Calculated properties

[DFT (PBEsol)] Ga2B2P3Sb (R3m), +1.5% biaxial strain in the (0001) plane: volume = 17.8 Å³ per atom
[DFT (PBEsol)] V5Co intermetallic (#65), biaxial ε∥ = +0.75%, (001) plane: volume = 12.4 Å³ per atom
[DFT (PBEsol)] MoRhCu4 intermetallic (#216): volume = 12.2 Å³ per atom
[HISS+SOC] Ta3MoN2 (tantalum molybdenum nitride) (#156), biaxial ε∥ = -3%, (0001) plane: volume = 12.6 Å³ per atom
[DFT (PBEsol)] HfMoN2 (P4/mmm): volume = 10.6 Å³ per atom
[revPBE0] Ga5AlSb3As3 (#156): volume = 26.2 Å³ per atom
[HSE06 hybrid DFT] InGaB4As6 (Cm), -1% uniaxial strain along [001]: volume = 16.8 Å³ per atom
[HSE06 hybrid DFT] ordered Hf0.5Zr0.5Ni2 (#216): volume = 13.7 Å³ per atom
[rev-vdW-DF2] Ru2CoAl4 (P4/mmm): volume = 14.2 Å³ per atom
[SG4] Hf3Mn2Ag (P4/mmm): volume = 16.6 Å³ per atom
[HSEsol] YIrGe2 (yttrium iridium germanide) (#63), under an applied pressure of 6 GPa: volume = 18.1 Å³ per atom
[DFT (PBEsol)] Mn3B4 (Immm), -1% biaxial strain in the (010) plane: volume = 7.6 Å³ per atom [expt.: unstrained Mn3B4 (Immm): volume 8.24 Å³/atom (diffraction)]
[SevenNet-0 (machine-learned potential)] LaYO2Te (I4mm), -2.4% biaxial strain in the (001) plane: volume = 20.5 Å³ per atom
[DFT (PBEsol)] RuNiAg5Al intermetallic (#25): volume = 15.2 Å³ per atom
[r2SCAN meta-GGA] BaRh2Sb2 (barium rhodium antimonide) (#139): volume = 25.0 Å³ per atom
[SevenNet-0 (machine-learned potential)] MgSc3O (Cmmm): volume = 17.5 Å³ per atom
[PET-OMat-S (machine-learned potential)] PuIn2 intermetallic (#65), biaxial ε∥ = +1.5%, (100) plane (remark: not the ground state): volume = 26.0 Å³ per atom
[r2SCAN meta-GGA] Cs4Ca4AsPSb2 (Ama2): volume = 40.1 Å³ per atom
[r2SCAN meta-GGA] Hf6C (hafnium carbide) (#162): volume = 20.2 Å³ per atom
[PET-OMat-S (machine-learned potential)] LaCuAg3Si2 (lanthanum copper silver silicide) (#38), biaxial ε∥ = +1.5%, (001) plane: volume = 18.7 Å³ per atom
[EAM (force field)] NiCu4Al2 intermetallic (#166) (remark: doubtful: it relaxed to a cell whose proportions differ from the given one's by over 8%): volume = 13.1 Å³ per atom
[DFT (PBEsol)] RuAl2 intermetallic (#139), [001] axis strained uniaxially by +1%: volume = 13.7 Å³ per atom
[r2SCAN+D3(BJ)] LaAuSTe (#166): volume = 28.1 Å³ per atom
[HSE06 hybrid DFT] PtCoO2 (R-3m): volume = 10.2 Å³ per atom
[DFT (PBEsol)] Hf3Ru2Ni intermetallic (#123): volume = 16.2 Å³ per atom
[r2SCAN-L] pyrochlore Lu2V2O7 (Fd-3m), no spin: volume = 11.1 Å³ per atom
[MACE-MPA-0 (machine-learned potential)] PtGe (P63/mmc): volume = 17.5 Å³ per atom [expt.: PtGe (Pnma): volume 16.14 Å³/atom (diffraction)]
[PET-MAD-S 1.6 (machine-learned potential)] Ag3GeS4 (Pmn21), +1% uniaxial strain along [001]: volume = 22.5 Å³ per atom
[HSE06 hybrid DFT] RbZnAuTe2 (Cmme), +1.2% biaxial strain in the (010) plane: volume = 34.9 Å³ per atom
[DFT (PBEsol)] TiCo4Al3 (P4/mmm), -2.4% biaxial strain in the (110) plane: volume = 11.2 Å³ per atom
[DFT (PBEsol)] Ti4ZnRh intermetallic (#129), under an applied pressure of 4 GPa: volume = 14.9 Å³ per atom
[DFT (PBEsol)] MnFe5Pd2 (Pmmm), +1% biaxial strain in the (001) plane: volume = 12.6 Å³ per atom